Simulation summary

WTiO4 (space group Pmn21), +2.4% shear strain between [010] and [001] | DFT-r2SCAN | theoretical band gap E_g: 0.00 eV
tetragonal SnSi3 (space group P-4m2, No. 115), +1.5% axial strain in the [110] direction | HSE06@PBE | theoretical band gap E_g: 0.74 eV
rock-salt CaO (space group Fm-3m) | GW (G0W0 from PBE) | theoretical band gap E_g: 5.91 eV [expt.: band gap = 7.0 eV]
hexagonal WMoTe4 (space group P-6m2, No. 187) | PBE+D3(BJ) | theoretical band gap E_g: 0.63 eV
rhombohedral SrHfP2 (space group R-3m, No. 166) | WC | theoretical band gap E_g: 0.00 eV
InAlO3 (space group R3c), on the lattice of GaAlO3 | PW91 | theoretical band gap E_g: 2.71 eV
tetragonal Sr2TiRuO6 (space group P4/mmm, No. 123), (001)-plane biaxial strain: -0.75% | DFT-PBEsol | theoretical band gap E_g: 0.00 eV
Sb2Se3, sheet | PW91 | theoretical band gap E_g: 0.76 eV
monoclinic Ga3PAs2 (space group Cm, No. 8) | GLLB-SC | theoretical band gap E_g: 1.59 eV
monoclinic ZrPt2NiGe4 (space group Pm, No. 6), +1% axial strain in the [010] direction | DFT-PBEsol | theoretical band gap E_g: 0.00 eV
orthorhombic Ti2NbCN2 (space group Amm2, No. 38), (100)-plane biaxial strain: +0.5% | DFT-r2SCAN | theoretical band gap E_g: 0.00 eV
hexagonal La2SSe2 (space group P-6m2, No. 187), (10-10)-plane biaxial strain: -1% | GW (G0W0 from PBE) | theoretical band gap E_g: 1.99 eV
monoclinic Sn2STe (space group Pm, No. 6), keeping the Ge2STe lattice | HSEsol | theoretical band gap E_g: 0.00 eV
tetragonal RbKBrI (space group P4/mmm, No. 123), biaxially strained by +3.6% in the (001) plane, cell otherwise fixed | PBE0 | theoretical band gap E_g: 5.55 eV
ZrGe2O6 (space group C222) | DFT (LDA) | theoretical band gap E_g: 4.12 eV
monoclinic MgZn4O5 (space group C2/m, No. 12), +2.25% axial strain in the [001] direction | PBEsol+D3(BJ) | theoretical band gap E_g: 1.26 eV [expt.: Mg0.2Zn0.8O (wurtzite, P63mc): band gap = 3.58 eV (film, 300 K, UV-Vis transmittance and reflectance)]
LaScBiAlO6 (space group R3) | GW (G0W0 from PBE) | theoretical band gap E_g: 3.62 eV
monoclinic Sn6Pb2SSe5Te2 (space group Pm, No. 6) | DFT-PBEsol | theoretical band gap E_g: 0.39 eV
tetragonal rutile SnO2, 4 GPa | DFT-PBE | theoretical band gap E_g: 0.44 eV [expt.: SnO2 (P42/mnm) at ambient pressure: band gap = 3.6 eV (300 K, optical)]
tetragonal InGaN2 (space group I-42d, No. 122), keeping the InAlN2 lattice | DFT-PBE | theoretical band gap E_g: 0.52 eV [expt.: In0.5Ga0.5N (alloy, wurtzite, P63mc): band gap = 1.75 eV (film, 295 K, optical absorption)]
orthorhombic InBPBi (space group Pmm2, No. 25) | DFT-HSE06 | theoretical band gap E_g: 0.00 eV
rhombohedral InGaO3 (space group R3m, No. 160) | GW (G0W0 from PBEsol) | theoretical band gap E_g: 2.82 eV [expt.: InGaO3 (β-Ga2O3 type, C2/m): band gap = 3.3 eV (approximate)]
tetragonal CaTa2O6 (space group P42/mnm, No. 136) | HSE06@PBE | theoretical band gap E_g: 4.49 eV [expt.: CaTa2O6 (phase not stated): band gap = 4.0 eV]
WMo3S3Se5 (space group P3m1) | DFT (LDA) | theoretical band gap E_g: 0.57 eV
tetragonal Ba3HfZr2O9 (space group P4/mmm, No. 123) | DFT-PBEsol | theoretical band gap E_g: 3.22 eV
L10 CoPd, ferromagnetic (100) planes stacked antiferromagnetically | DFT-PBEsol | theoretical band gap E_g: 0.00 eV [expt.: Pd0.5Co0.5 (alloy): band gap = 0 eV (metallic, no gap)]
stannite Cu2HgSnSe4 (space group I-42m, No. 121), +3% axial strain in the [001] direction | r2SCAN0 | theoretical band gap E_g: 1.11 eV [expt.: unstrained Cu2HgSnSe4 (stannite, I-42m): band gap = 0.17 eV (300 K, direct)]
RuPb2 (space group P42/mnm) | LDA (VWN) | theoretical band gap E_g: 0.00 eV
monoclinic InGa2Al3P6 (space group Pm, No. 6), biaxially strained by +1.5% in the (010) plane, cell otherwise fixed | DFT-PBE | theoretical band gap E_g: 1.54 eV
zinc-blende AlSb, (111)-plane biaxial strain: +4.5% | GW (G0W0 from PBE) | theoretical band gap E_g: 0.81 eV [expt.: unstrained AlSb (F-43m): band gap = 1.65 eV (indirect)]
rhombohedral Ag2TaNbO6 (space group R3, No. 146) | HSE06@PBE | theoretical band gap E_g: 3.67 eV
Mo4STe7 (space group P3m1), +2.4% biaxial strain in the (0001) plane, other dimensions held | DFT-PBE | theoretical band gap E_g: 0.00 eV